{"formula": "Ga2Al2As3Sb", "sg": "R3m", "xc": "MS2", "atomic volume [Å^3/atom]": 24}
{"formula": "ordered ReSe1.25Te0.75", "sg": "P3m1, trigonal", "xc": "r²SCAN+D3(BJ)", "atomic volume [Å^3/atom]": 23}
{"formula": "Ag3P11", "sg": "Cm, monoclinic", "case": "at 4.5 GPa", "xc": "DFT-HSE06", "atomic volume [Å^3/atom]": 19, "observed": "Ag3P11 (Cm) at ambient pressure: volume = 20.31 Å³/atom (diffraction)"}
{"formula": "AgNaIn2Te4", "sg": "I-4", "xc": "DFT-r2SCAN", "atomic volume [Å^3/atom]": 36}
{"formula": "Ru4Rh2NiAl7", "sg": "C2/m", "case": "at 9 GPa", "xc": "DFT-r2SCAN", "atomic volume [Å^3/atom]": 13}
{"formula": "C4H8N10O8", "sg": "P-1, triclinic", "xc": "PET-OMAD-S+D3(BJ) (machine-learned potential)", "atomic volume [Å^3/atom]": 10, "observed": "volume = 9.79 Å³/atom (296 K, diffraction)"}
{"formula": "Co3Pd5", "sg": "P4/mmm, tetragonal", "case": "-1.5% biaxial strain in the (001) plane", "xc": "PET-OMat-S (machine-learned potential)", "atomic volume [Å^3/atom]": 14}
{"formula": "TaAlGe", "sg": "I4mm, tetragonal", "xc": "PET-OMat-S (machine-learned potential)", "atomic volume [Å^3/atom]": 17}
{"formula": "MnAu2Ag6", "sg": "P-1, triclinic", "case": "+2% uniaxial strain along [100]", "xc": "SevenNet-l3i5 (machine-learned potential)", "atomic volume [Å^3/atom]": 18}
{"formula": "EuPd3In3", "sg": "Pmmn", "xc": "PBE+U", "atomic volume [Å^3/atom]": 22}
{"formula": "ordered Mg0.25Zn0.5Hg0.25Se", "sg": "I-4, tetragonal", "xc": "DFT-r2SCAN", "atomic volume [Å^3/atom]": 25}
{"formula": "SiH3F", "sg": "P2_1/c, monoclinic", "xc": "rVV10", "atomic volume [Å^3/atom]": 12}
{"formula": "FeGaAl", "sg": "P4_2/mmc, tetragonal", "xc": "SevenNet-l3i5 (machine-learned potential)", "remark": "not the ground state", "atomic volume [Å^3/atom]": 15}
{"formula": "Pb3Sn2CdS6", "sg": "C2/m, monoclinic", "xc": "PBEsol0", "atomic volume [Å^3/atom]": 24}
{"formula": "Mn6O", "sg": "P-31m, trigonal", "xc": "DFT-r2SCAN", "atomic volume [Å^3/atom]": 10}
{"formula": "PdPtBi2O8", "sg": "P2/m, monoclinic", "xc": "DFT-PBEsol", "atomic volume [Å^3/atom]": 13}
{"formula": "W4Ir2PtAg", "sg": "Pmm2, orthorhombic", "xc": "DFT-r2SCAN", "atomic volume [Å^3/atom]": 15}
{"formula": "C2H4N2S2", "sg": "P2_1/c, monoclinic", "case": "at 4 GPa", "xc": "PET-OMat-S+D3(BJ) (machine-learned potential)", "atomic volume [Å^3/atom]": 10}
{"formula": "Fe2Co", "sg": "P-3m1, trigonal", "case": "+2.4% biaxial strain in the (0001) plane", "xc": "MEAM (force field)", "atomic volume [Å^3/atom]": 12}
{"formula": "CoCu6", "sg": "C2/m", "xc": "DFT-PBEsol", "atomic volume [Å^3/atom]": 11}
{"formula": "HgSb2SeSCl2", "sg": "Cm, monoclinic", "case": "+1% biaxial strain in the (100) plane", "xc": "DFT-PBEsol", "atomic volume [Å^3/atom]": 27}
{"formula": "ordered Sn0.2Si0.8", "sg": "I4_1/amd, tetragonal", "xc": "DFT (LDA)", "atomic volume [Å^3/atom]": 22}
{"formula": "Po3Bi2", "sg": "R-3m", "xc": "r²SCAN+D3(BJ)", "atomic volume [Å^3/atom]": 37}
{"formula": "MgSn2P2", "sg": "R-3m, rhombohedral", "xc": "PET-MAD-S 1.6 (machine-learned potential)", "atomic volume [Å^3/atom]": 23}